First-principles data

In experiments on P (Cmce), the volume is 19.03 Å³/atom (293 K, diffraction). We ran HSE06+D3(BJ) on phosphorus (P) (space group #10) and found that its V/N is 18 Å3/atom. We ran HSEsol on Ag2CdPbO4 (space group #121) and found that its V/N is 17 Å3/atom. We ran rVV10 on MoSSe (space group #11) and found that its V/N is 20 Å3/atom. When TiNiRu5 (space group #123) is calculated with DFT-r2SCAN, the V/N is 14 Å3/atom. When CaIn2SnO6 (space group #146) (+0.75% biaxial strain in the (10-10) plane) is calculated with DFT (LDA), the V/N is 13 Å3/atom. When VW2NbSi8 (space group #123) is calculated with DFT-PBEsol, the V/N is 13 Å3/atom. When ordered NbW0.5Mo1.5 (space group #35) is calculated with DFT-PBEsol, the V/N is 16 Å3/atom. When NbMoAl6 (space group #123) is calculated with DFT-PBEsol, the V/N is 15 Å3/atom. When ordered FrTlI1.5Br0.5 (space group #6) (+2% uniaxial strain along [001]) is calculated with DFT-PBEsol, the V/N is 47 Å3/atom. Measurements on Ag2CO3 (P21/m) find a volume of 12.57 Å³/atom (diffraction). We ran SevenNet-0 (machine-learned potential) on monoclinic silver(I) carbonate and found that its V/N is 14 Å3/atom. We ran PET-OMAD-S (machine-learned potential) on Ga3Al2P2Sb3 (space group R3m) and found that its V/N is 25 Å3/atom. We ran MACE-MPA-0 (machine-learned potential) on ordered Si2.5Ge1.5C (space group #160) (at 2 GPa) and found that its V/N is 16 Å3/atom.